Simulation summary

compound & space group & system & theory & remark & result & expt. \\
\hline
zincblende lithium bromide & - & - & evGW0@r²SCAN & - & calculated widest gap near the Fermi level 7.774 eV; calculated gap between filled and empty levels 7.774 eV & LiBr (rock salt, Fm-3m): band gap = 7.6 eV (mostly low-temperature values) \\
Li2GeF6 & P42/mnm & Pb substituting for Li, 1 in 8 & GW (G0W0 from r²SCAN) & doubtful & calculated widest gap near the Fermi level 4.084 eV & - \\
Al3 As1 In3 P5 & P1 & - & HSE06 & - & calculated widest gap near the Fermi level 2.212 eV; calculated gap between filled and empty levels 2.212 eV & - \\
dizinc stannate & Cmmm & - & HSE06 & - & calculated widest gap near the Fermi level 2.438 eV; calculated gap between filled and empty levels 2.438 eV & - \\
CsLaIn2I6 & R3 & - & r2SCAN & - & calculated widest gap near the Fermi level 2.354 eV; calculated gap between filled and empty levels 2.354 eV & - \\
MgZn3Se3Te & P3m1 & - & r²SCAN+D4 & - & calculated widest gap near the Fermi level 1.107 eV; calculated gap between filled and empty levels 1.107 eV & - \\
Br2 O1 Sr2 & Ibam & chlorine atom occupying an oxygen lattice site, 1 out of 6 & HSE06 & - & calculated widest gap near the Fermi level 4.591 eV; calculated gap between filled and empty levels 0.000 eV & - \\
Cd4 Mg3 S6 Se1 & Cm & indium atom occupying a cadmium lattice site (site 1 of 4), 1 out of 8 & r²SCAN+rVV10 & - & calculated widest gap near the Fermi level 1.900 eV; calculated gap between filled and empty levels 0.000 eV & - \\
CuInTe2 & I-42d & Zr substituting for In, 1 in 10 & DD-PBE0 & doubtful & calculated widest gap near the Fermi level 0.588 eV & undoped CuInTe2 (I-42d): band gap = 0.95 eV \\
Cd4 Mg1 O8 Zn3 & P3m1 & neutral native oxygen interstitial, periodic cell with 48 atoms & r2SCAN & - & calculated widest gap near the Fermi level 0.322 eV; calculated gap between filled and empty levels 0.322 eV & - \\
pyrochlore lanthanum stannate & - & iron atom occupying a tin lattice site, 1 out of 8 & HSE06 & - & calculated widest gap near the Fermi level 1.598 eV; calculated gap between filled and empty levels 1.598 eV; net spin moment of the cell 4 μB; largest spin moment on one atom 3.586 μB & undoped La2Sn2O7 (pyrochlore, Fd-3m): band gap = 4.3 eV \\
Li7 O6 Ta1 & R3 & manganese atom occupying a lithium lattice site (site 1 of 3), 1 out of 14 & r²SCAN+rVV10 & - & calculated widest gap near the Fermi level 2.063 eV; calculated gap between filled and empty levels 0.000 eV & - \\
Cd2STe & I-42d & - & HSE06 & - & calculated widest gap near the Fermi level 1.585 eV; calculated gap between filled and empty levels 1.585 eV & - \\
germanium(IV) sulfide & Fdd2 & - & DD-PBE0 & - & calculated widest gap near the Fermi level 4.249 eV; calculated gap between filled and empty levels 4.249 eV & GeS2 (amorphous): optical gap = 3.15 eV \\
O7 Se1 Te2 & - & sheet & HSE06 & - & calculated widest gap near the Fermi level 4.534 eV; calculated gap between filled and empty levels 4.534 eV & - \\
ordered Cd$_{0.75}$Hg$_{0.25}$S & P1 & - & r2SCAN & - & calculated widest gap near the Fermi level 1.097 eV; calculated gap between filled and empty levels 1.097 eV & - \\
sulvanite-type copper vanadium telluride & - & - & HSE06 & - & calculated widest gap near the Fermi level 1.149 eV; calculated gap between filled and empty levels 1.149 eV & - \\
Cd2SnO4 & Pbam & Co substituting for Sn, 1 in 4 & HISS & - & calculated widest gap near the Fermi level 2.933 eV; calculated gap between filled and empty levels 2.933 eV; net spin moment of the cell 1 μB; largest spin moment on one atom 1.153 μB & - \\
ordered Hg$_{0.25}$Zn$_{0.75}$Se & Pmn2$_{1}$ & - & HSEsol & - & calculated widest gap near the Fermi level 1.522 eV; calculated gap between filled and empty levels 1.522 eV & - \\
KLiZnO2 & C2/m & Cd substituting for Zn, 1 in 6 & r2SCAN & - & calculated widest gap near the Fermi level 2.615 eV; calculated gap between filled and empty levels 2.615 eV & - \\
Al4 As3 Ga2 P3 & Cm & nitrogen atom occupying a phosphorus lattice site (site 3 of 3), 1 out of 6 & DD-r²SCANH & - & calculated widest gap near the Fermi level 1.125 eV; calculated gap between filled and empty levels 1.125 eV & - \\
Ca1 Rb2 S4 Zn2 & C2/m & neutral native rubidium interstitial, periodic cell with 36 atoms & LDA & - & calculated widest gap near the Fermi level 2.266 eV; calculated gap between filled and empty levels 0.000 eV & - \\
Cu1 Se1 Tl1 & P4/nmm & neutral thallium-site vacancy, periodic cell with 24 atoms & HSE06 & - & calculated widest gap near the Fermi level 0.751 eV; calculated gap between filled and empty levels 0.000 eV & Cu1 Se1 Tl1 (P4/nmm): band gap = 0.56 eV (polycrystal, doped, Arrhenius fit of Hall carrier density) \\
Mg1 O6 W1 Zn2 & R3 & neutral zinc-site vacancy (6-fold site), periodic cell with 40 atoms & r²SCAN0 & - & calculated widest gap near the Fermi level 3.816 eV; calculated gap between filled and empty levels 0.738 eV; net spin moment of the cell 2 μB; largest spin moment on one atom 0.257 μB & - \\